Simulation summary

| Compound | Space group | Case | Functional | Remark | Result | measured |
|---|---|---|---|---|---|---|
| BiThN | P4/nmm | - | r2SCAN+rVV10 | - | average volume per atom 24.5 Å³ per atom | - |
| ScOs | Pm-3m | - | r²SCAN | - | ΔEf -0.35 eV/atom | - |
| Mg2HgGa | Fm-3m | - | r²SCAN | - | mass per unit volume 6.74 g cm⁻³; energy relative to competing phases 39 meV atom⁻¹; E_coh 1.84 eV/atom; DOS(EF) 0.34 per eV per atom | - |
| Pb5Bi2S8 | P-3m1 | - | r2SCAN+rVV10 | - | electron effective mass for density of states calculations 0.48 m₀; electron effective mass in the lightest direction 0.22 m₀; interband spacing to the next-higher band at the electron band edge 0.23 eV; m*_DOS,h 0.91 m₀; smallest principal effective mass of holes 0.44 m₀; largest principal effective mass of holes 49.59 m₀ | - |
| double perovskite Cs2NaBiCl6 | - | - | r²SCAN | without LO-TO splitting | ω_max(Γ) 278 cm-1 | Cs2NaBiCl6 (Fm-3m): highest zone-centre phonon 286 cm⁻¹ (film, Raman) |
| NaBaSb | Pnma | - | HSE06 | - | calculated min. direct gap 1.38 eV | - |
| SrZnSi | P-6m2 | - | GGA-PBEsol | - | ΔEf -0.44 eV/atom | - |
| Cs2PdI4 | P4/mmm | - | r2SCAN+rVV10 | - | magnetic moment 0.00 μB per atom | - |
| Li4MoPdSi2 | R3m | - | r²SCAN | - | ΔEf -0.32 eV/atom | - |
| K3NbS4 | I-43m | - | HSE06 | - | calculated VBM–CBM gap 3.17 eV | - |
| Ac4BiSb3O4 | Pm | - | r2SCAN+rVV10 | - | ΔEf -2.45 eV/atom | - |
| NaLiBe2F6 | P42/nnm | - | r2SCAN+rVV10 | - | magnetic moment 0.00 μB per atom | - |
| LiBaP | P213 | - | r2SCAN+rVV10 | - | magnetic moment 0.00 μB per atom | - |
| BaGa2Te4 | Cccm | temperature: 300, grain: 50 | r²SCAN | - | maximum directional lattice thermal conductivity at 300 K from the Boltzmann transport equation with r2SCAN 2.44 W/mK; smallest eigenvalue of the κL tensor at 300 K (r2SCAN-BTE) 1.05 W/mK; κL anisotropy (max/min) at 300 K from the r²SCAN phonon BTE 2.32; direction-averaged phonon thermal conductivity of the isotopically pure crystal at 300 K from the Boltzmann transport equation with r2SCAN 1.58 W/mK; average phonon linewidth-to-frequency ratio at 300 K from the Boltzmann transport equation with r2SCAN 1.5 %; fraction of the phonon thermal conductivity carried by interband tunneling at 300 K (r2SCAN BTE) 5 % | - |
| KMg2Zn2As3 | R-3m | - | r²SCAN | - | ΔEf -0.64 eV/atom | - |
| Rh2BeH2 | I4/mmm | - | r²SCAN | - | lowest zone-center optical phonon frequency 82 cm-1; highest Γ-point phonon frequency without LO–TO splitting 817 cm-1 | - |
| Ta3W2NiSi3 | Amm2 | - | GGA-PBE | - | average volume per atom 14.9 Å³ per atom | - |
| CdSbS3 | P-1 | - | r²SCAN | - | optical dielectric constant 9.71 | - |
| Zr3Hg | Pm-3m | - | r²SCAN | - | mass per unit volume 9.06 g cm⁻³; energy relative to competing phases 61 meV atom⁻¹; DOS(EF) 0.81 per eV per atom | - |
| GeAsP | Pmc21 | - | optB86b-vdW | - | calculated min. direct gap 1.32 eV | - |
| ThCo2B2 | I4/mmm | - | r²SCAN | - | minimum over directions of the r2SCAN phonon-limited resistivity ρ at 300 K 7.27 μΩ·cm; r2SCAN electrical resistivity anisotropy ratio (max/min) 3.01; Ziman resistivity ρe-ph at T = 77 K (r²SCAN) 1.89 μΩ·cm; phonon-limited temperature coefficient of resistivity α (r2SCAN, 300 K) 0.399 % per K; Drude relaxation time at 300 K (r2SCAN) 20.0 fs; plasma energy ħω_p (r2SCAN) 4.32 eV | - |
| Na2CuGaP2 | Pmmn | - | an independent-particle absorption spectrum (r2SCAN+rVV10, shifted to HSE06's gap) | - | birefringence Δn at 589 nm 0.744; index of refraction at 589 nm 3.70; calculated optical absorption edge minus bandgap 0.11 eV | - |
| Zr3Cu2 | I4/mmm | - | LDA | - | mass per unit volume 7.67 g cm⁻³; DOS(EF) 0.95 per eV per atom | - |
| Mg4Pt4Ag2Ge5 | I-4 | - | GGA-PBEsol | - | magnetic moment 0.00 μB per atom | - |